Computed values

When triclinic BiVO$_{5}$P in P-1, #2 is calculated with r2SCAN+U, the atomic volume is 13 Å³/atom.
When Dy2RhSi3 in P63/mmc is calculated with r²SCAN, the atomic volume is 19 Å³/atom.
When monoclinic SnAu$_{3}$Ba$_{6}$ in P2$_{1}$/m, #11 is calculated with r²SCAN, the atomic volume is 43 Å³/atom.
We ran r²SCAN on tetragonal Co$_{2}$LaSbAs in P4/nmm, #129 and found that its atomic volume is 19 Å³/atom.
When orthorhombic ZnCuZr in Immm, #71 is calculated with r²SCAN, the atomic volume is 16 Å³/atom.
When Pd13In3 in Amm2 is calculated with r²SCAN, the atomic volume is 16 Å³/atom.
When Nd5Ge3C in P63/mcm is calculated with r²SCAN, the atomic volume is 25 Å³/atom.
When monoclinic IrRh$_{3}$La$_{8}$ in Cm, #8 is calculated with r²SCAN, the atomic volume is 32 Å³/atom.
We ran r²SCAN on hexagonal Os$_{3}$LuB$_{2}$ in P6/mmm, #191 and found that its atomic volume is 13 Å³/atom. Measurements on it find a volume of 13.16 Å³/atom (diffraction).
We ran r2SCAN+rVV10 on trigonal BiSb$_{2}$ in P-3m1, #164 and found that its atomic volume is 32 Å³/atom.
We ran r²SCAN on monoclinic FrClF$_{4}$ in C2/c, #15 and found that its atomic volume is 22 Å³/atom.
We ran r²SCAN on monoclinic TaYO$_{4}$ in P2$_{1}$/c, #14 and found that its atomic volume is 13 Å³/atom. Experimentally, TaYO4 (P2/c) has a volume of 12.25 Å³/atom (diffraction).